Simulation summary

Within PBEsol, cubic TiNiLa₂O₆ in Fm3̄m, no. 225 (remark: not the ground state) is found to have a maximum site-projected spin moment of 1.505 μB. In the lab, TiNiLa2O6 (P21/c) shows an ordered moment of 2.05 μB (for Ni, 1.5 K, neutron powder diffraction).

Within PET-MAD-S 1.6+D3(BJ) (machine-learned potential), orthorhombic Y₂O₃ in Pbcn, no. 60 is found to have a V/N of 14.0 Å3/atom. Experimentally, Y2O3 (Ia-3) has a volume of 14.90 Å³/atom (295 K, diffraction).

ScAlO3 in P3m1 (at 10 GPa) was studied in PBEsol, where its V/N equals 10.0 Å3/atom. Experiment gives ScAlO3 (Pnma) at ambient pressure a volume of 9.30 Å³/atom (293 K, diffraction).

tetragonal ZrSi₅N₈ in I4̄, no. 82 (-0.75% biaxial strain in the (001) plane) was studied in HSE06@PBE, where its computed energy band gap equals 4.77 eV.

Within LDA, trigonal Co₃VTi₂ in P3m1, no. 156 (at 6 GPa) is found to have a magnetization M of 0.10 Bohr magnetons per atom.

monoclinic Ni₂Nd₃Eu₂ in C2/c, no. 15 was studied in PBE+U, where its lattice constant a equals 17.30 Å, its lattice constant b equals 6.613 Å, its c-axis length equals 7.306 Å and its β angle of the conventional unit cell equals 96.70 deg.

Within PBEsol, Li2PbHfSe4 in Pmm2 is found to have a longest Se–X distance (X = first-shell neighbor) of 2.879 Å.

Within MACE-MPA-0 (machine-learned potential), cubic Fe₄InAuSe₈ in F4̄3m, no. 216 (remark: without LO-TO splitting) is found to have a highest Γ-point phonon frequency of 196 cm-1.

Within PBEsol, brownmillerite In₂Sr₂O₅ in Ima2, no. 46 is found to have a V/N of 15.4 Å3/atom. Measurements on it find a volume of 15.46 Å³/atom (diffraction).

Within PBEsol, rhombohedral SnCdP₂ in R3m, no. 160 is found to have a V/N of 25.3 Å3/atom.

tetragonal TaHfCaSrO₆ in I4̄, no. 82 was studied in r2SCAN, where its computed energy band gap equals 0.00 eV.

Within PBEsol, KMnF3 in P4/mmm is found to have a computed energy band gap of 1.32 eV.

Ag3Cl2Br in I4/mmm was studied in PET-OMAD-S (machine-learned potential), where its V/N equals 21.1 Å3/atom.

Within PBEsol, Fe3PdN in Pm-3m (+1.5% biaxial strain in the (001) plane) is found to have a theoretical density of 8.556 g/cm3, a ⟨dNN⟩ of 2.061 Å, a min. Fe–1NN distance of 1.879 Å, a longest Fe–X distance (X = first-shell neighbor) of 1.928 Å and an out-of-plane strain ε⊥ for the (001) orientation of -1.082 %.

Within PBE, trigonal LuLa₅O₉ in P3m1, no. 156 is found to have a lattice constant a of 3.890 Å, a c-axis length of 18.35 Å, a theoretical density of 7.000 g/cm3 and a ⟨dNN⟩ of 2.389 Å.

Li2TaNbO6 in R3 (+2.4% uniaxial strain along [0001]) was studied in HSE06@PBE, where its computed lowest direct band-gap energy E_dir equals 5.456 eV.

Within PBE, orthorhombic ordered PbS₀.₂Se₀.₈ in Immm, no. 71 (+3.6% uniaxial strain along [001]) is found to have a strain energy of 6.402 meV/atom and an applied uniaxial stress (σ > 0 for tension) of 1.955 GPa.

Within PBE, B2 MgAg in Pm-3m is found to have a DOS within ~0.2 eV of EF of 0.286 states/eV per atom and an average Fermi velocity of 12.87 10⁵ m/s.

Within EAM (force field), orthorhombic Ni₂PtPd in Cmmm, no. 65 is found to have a Hill-averaged shear modulus GH of 56.15 GPa, an aggregate Young's modulus Y (VRH) of 153.9 GPa, a polycrystalline Poisson's ratio ν (Hill average) of 0.371, a longitudinal acoustic velocity (polycrystalline average) of 4.476 km/s, an aggregate shear-wave velocity VS of 2.029 km/s and a Debye temperature from elastic constants of 291.6 K.

Within PBE, trigonal AlCuTe₂ in P3m1, no. 156 (remark: without LO-TO splitting) is found to have a highest Γ-point phonon frequency of 346 cm-1.

orthorhombic BiNa₃O₄ in Cmmm, no. 65 was studied in PBE, where its V/N equals 13.8 Å3/atom. As measured, BiNa3O4 (P2/c) has a volume of 13.08 Å³/atom (diffraction).

Within PBE, monoclinic ordered Mg₀.₂₅Zn₀.₇₅O in Cm, no. 8 (+1% uniaxial strain along [001], other dimensions held) is found to have a hole effective mass (harmonic mean over directions) of 0.643 m0, a strain energy of 0.733 meV/atom and an applied uniaxial stress (σ > 0 for tension) of 1.801 GPa.

Within r2SCAN, rock-salt YS in Fm-3m is found to have a DOS within ~0.4 eV of EF of 0.413 states/eV per atom.

Within PBE, a free-standing 2D crystal of CaH₂O₂ is found to have a separation of the outermost nuclei along the surface normal of 4.217 Å, a lattice constant a of 3.630 Å and an average of the 6 shortest interatomic distances from the Ca site of 2.386 Å.